DFT results

formula; space group; system; functional; remark; volume [Å³/atom]; measured
tetragonal GaFeLu2C; P4/mmm; -; r²SCAN; -; 17; -
tetragonal MgBa5; P4/mmm; -; HISS; -; 60; -
tetragonal GeSb2S4; I-4m2; -; r²SCAN; -; 23; -
tetragonal AlRb3F6; I4/m; -; HSE; -; 18; -
trigonal MoY2Pb3O9; P-3m1; -; PET-OMat-S (machine-learned potential); -; 15; -
ZrTiIr; Imma; -1% biaxial strain in the (001) plane; PET-MAD-S 1.6 (machine-learned potential); -; 18; -
monoclinic In5Au6; C2/m; -; GGA-PBEsol; -; 20; -
Cu2Si2PBi3; C2; -; PET-MAD-S 1.6 (machine-learned potential); -; 25; -
tetragonal ReRb2CsO4; I-42m; -; GGA-PBEsol; -; 21; -
trigonal Pt3NbS3Se5; P3m1; -; GFN1-xTB (tight binding); doubtful: this method may have relaxed the cell to another structure than the given one; 17; -
cubic antiperovskite SnCa3O; -; at 0.5 GPa; r2SCAN+D3(BJ); -; 22; SnCa3O (Pm-3m) at ambient pressure: volume = 22.59 Å³/atom (diffraction)
Li2MnCl4; I-4; -; PET-OMat-S (machine-learned potential); -; 25; -